monoclinic Ag3Al5 (Cm); rVV10; DOS within ~0.2 eV of EF: 0.271 states/eV per atom
Ta2WSi2C5 (P3m1); DFT-r2SCAN (remark: doubtful: it includes the strain energy of another functional's geometry); formation enthalpy: 0.05 eV atom⁻¹
orthorhombic Au2CdGeTe4 (Amm2); DFT-r2SCAN; cell length a: 4.613 Å; b: 8.954 Å; unit-cell parameter c: 12.32 Å; calculated density: 7.112 g cm⁻³; average nearest-neighbor distance ⟨dNN⟩: 2.699 Å
tetragonal PtNi4 (I4/mmm); SevenNet-l3i5 (machine-learned potential) (remark: without LO-TO splitting); ω_max(Γ): 271 cm⁻¹
orthorhombic Ga3PAs2 (Immm), in the In3PAs2 lattice; DFT-HSE06; DOS within ~0.2 eV of EF: 0.532 states/eV per atom
monoclinic VNiCl4I2 (C2/m); PBEsol+DMFT; largest long-lived d-shell local moment in the paramagnetic state: 2.113 μB; largest instantaneous d-shell moment m_inst: 2.483 μB
rhombohedral ZnPtF6 (R-3); PBEsol+U; mean atomic volume: 11.9 A^3/atom [lab value: volume 12.37 Å³/atom (diffraction)]
Co6HfZr2Si6 (C2/m); DFT-PBEsol; DOS within ~0.4 eV of EF: 0.569 states/eV per atom
orthorhombic Y2Pt (Pnma), +1% isotropic strain within the (100) plane; DFT-r2SCAN; d_max from Y to its first coordination shell: 3.055 Å; lattice strain Δd/d0 of the (100) planes: -1.021 %
triclinic C3H5N9 (P-1), -1% isotropic strain within the (001) plane; r2SCAN+D3(BJ); strain-induced change in total energy: 0.280 meV atom⁻¹; avg. in-plane stress (+ = tension): -0.450 GPa
Pt3CuSn6 (R-3m); PET-OMat-S (machine-learned potential); mean atomic volume: 22.1 A^3/atom
Ir3AgCu2 (P3m1), on the lattice of Co3AgCu2; DFT-r2SCAN; average nearest-neighbor distance ⟨dNN⟩: 2.497 Å; average Ir-site bond length (12 nearest neighbors): 2.611 Å
trigonal SrCd2As2 (P-3m1); DFT-PBEsol (remark: without LO-TO splitting); ω_max(Γ): 170 cm⁻¹
C18H4Cl4As4S4 (P-1), +3% uniaxial strain along [001]; r2SCAN+D3(BJ); cell length a: 7.152 Å; b: 8.268 Å; unit-cell parameter c: 10.20 Å; calculated density: 2.404 g cm⁻³; average nearest-neighbor distance ⟨dNN⟩: 1.457 Å; smallest first-neighbour distance of carbon: 1.082 Å
triclinic C10H14N4NiO10 (P-1), 2 GPa; HSEsol; maximum local spin moment: 1.742 μB
orthorhombic MgSe2 (Pnnm); WC; computed Eg (direct): 1.157 eV
tetragonal AgSe (I4/m), +1.2% strain applied along the [001] axis; TASK; DOS within ~0.2 eV of EF: 0.320 states/eV per atom
Co5SnAs2 (Immm); PBEsol+SOC; magnetic moment: 0.19 μB/atom
trigonal Sc9In2GaN3 (P-3m1); r2SCAN-L; DOS within ~0.4 eV of EF: 0.474 states/eV per atom
orthorhombic BaCa3S4 (Cmmm), ordered, space group Cmmm; DFT-HSE06; cell length a: 8.354 Å; b: 11.79 Å; unit-cell parameter c: 4.161 Å; calculated density: 3.126 g cm⁻³; average nearest-neighbor distance ⟨dNN⟩: 2.896 Å
trigonal HfVS3Te (P3m1); DFT (LDA) (remark: doubtful: it includes the strain energy of another functional's geometry); formation enthalpy: -1.14 eV atom⁻¹
C14H24Ge2 (C2/m); r2SCAN+D3(BJ)-ATM+SOC (remark: doubtful); mh* (harmonic average over directions): 2.717 m_e
Hf2NbSe2Te4 (P3m1), +4.5% biaxial strain in the (0001) plane; HSE06+D3(BJ); computed band-gap energy: 0.00 eV
monoclinic Cu4CdSn (C2/m); DFT-r2SCAN; calculated density: 9.098 g cm⁻³; average nearest-neighbor distance ⟨dNN⟩: 2.592 Å; cell length a: 9.287 Å; b: 3.208 Å; unit-cell parameter c: 6.321 Å; β (conventional cell): 109.8 degrees